Calculated properties

| crystal | symmetry | system | theory | remark | result | observed |
|---|---|---|---|---|---|---|
| orthorhombic Cu2ZnGeS4 | - | B replacing Ge, 1/4 substitution | PBEsol+D3 | doubtful: it includes the strain energy of another functional's geometry | substitution energy -0.1 eV | - |
| O5 Ta2 | Cmmm, orthorhombic | Bi replacing Ta, Bi doping level: 25% | HISS+SOC | - | theoretical widest gap near the Fermi level 3.736 eV; theoretical gap between filled and empty levels 3.736 eV | undoped O5 Ta2 (phase not stated): band gap 3.85 eV (crystalline) |
| Al1 C3 Ti2 W2 | P63mc, hexagonal | - | optB86b-vdW | - | density of states within about 0.4 eV of the Fermi level 0.292 states/eV per atom | - |
| Bi2 O10 Se3 | C2/c, monoclinic | - | DFT-PBEsol | - | lattice constant a 15.90 Å; lattice constant b 7.540 Å; lattice constant c 7.994 Å; β of the conventional cell 112.3 ° | b = 7.438 Å (single crystal, 173 K, single-crystal X-ray diffraction, on the paper's own axes) |
| Al1 H6 I1 O4 | C2/c, monoclinic | Hg replacing Al, 1/4 substitution | r2SCAN+D3(BJ) | - | substitution energy 9.5 eV | - |
| MgLaSn | P4/nmm | - | MACE-MPA-0 (machine-learned potential) | - | shear modulus (Hill average) 21.70 GPa; Young's modulus (Hill average) 57.05 GPa; elastic constant C11 85.83 GPa; elastic constant C12 32.47 GPa; elastic constant C13 38.66 GPa; elastic constant C33 71.16 GPa | - |
| Sc4AsSbBi2 | P2/m | P substituting for Bi (site 1 of 2), 1 in 8 | SOGGA | doubtful: it includes the strain energy of another functional's geometry | substitution energy -0.8 eV | - |
| LiNbO3-type MgTiO3 | R3c, rhombohedral | - | r2SCAN+D3(BJ) | - | hole mass (harmonic mean over directions) 1.956 m_e | - |
| Ag1 Cr1 Se3 Sn1 | Cmcm, orthorhombic | - | PET-OMat-S (machine-learned potential) | without LO-TO splitting | highest zone-center phonon 254 cm⁻¹ | - |
| Co1 La6 Te2 | P31m, trigonal | - | MS-B86bl | - | density of states within about 0.4 eV of the Fermi level 1.063 states/eV per atom | - |
| A15 V3Sn | - | In replacing vanadium, 1/24 substitution | r2SCAN+SOC | - | substitution energy 0.9 eV | - |
| Ba2 Pt3 | Cmce, orthorhombic | (110) face, 4.9 Å thick film | DFT-PBEsol | - | electron affinity 2.8 eV | - |
| Ag5 As2 Na1 S8 | Pm, monoclinic | - | DFT-HSE06 | - | theoretical band gap 1.8 eV | - |
| 1T-HfTe2 | - | Ge replacing Te, 1/18 substitution | rev-vdW-DF2 | doubtful | density of states within about 0.4 eV of the Fermi level 0.327 states/eV per atom | - |
| Ba2 Cu1 O7 Si2 | P-421m, tetragonal | - | DFT (LDA) | doubtful: it includes the strain energy of another functional's geometry | formation energy -2.9 eV per atom | - |
| ordered Ba0.75Ca0.25Te0.25Se0.75 | Amm2, orthorhombic | - | PBEsol+D3(BJ) | doubtful: it includes the strain energy of another functional's geometry | formation energy -1.9 eV per atom | - |
| In2 Se3 Zr1 | P21/m, monoclinic | S replacing Se (3-fold site), 1/12 substitution | r2SCAN+rVV10 | - | theoretical gap between filled and empty levels 0.072 eV | - |
| MgRh2Al | P4/mmm | In substituting for Mg, 1 in 8 | DFT-PBEsol | - | substitution energy -0.2 eV | - |
| Cd1 Pb4 Te5 | C2/m, monoclinic | - | DFT-PBEsol | doubtful: it relaxed to a cell whose proportions differ from the given one's by over 8% | theoretical band gap 0.4 eV | - |
| perovskite YScO3 | - | (001) face, 10.8 Å thick film | TM | - | theoretical smallest direct gap 3.465 eV | - |
| Ag1 F6 Ge1 Tl1 | F-43m, cubic | vanadium replacing Ge, 1/4 substitution | LAK | - | net spin moment of the cell 1 μB; largest spin moment on one atom 1.023 μB | - |
| Fe1 Mn2 V3 | P4/mmm, tetragonal | (101) face, 10.8 Å thick film | DFT-PBEsol | - | magnetic moment 0.0 μB per atom | - |
| As6 Ga5 In2 P1 | R3m, rhombohedral | neutral missing In atom (site 2 of 2), supercell size: 42 atoms, reference: pure elements | r2SCAN+D3(BJ)-ATM | doubtful: it includes the strain energy of another functional's geometry | formation energy 3.0 eV | - |
| Ni1 Rh1 V6 | Pm-3, cubic | - | DFT-HSE06 | - | formation energy -0.3 eV per atom | - |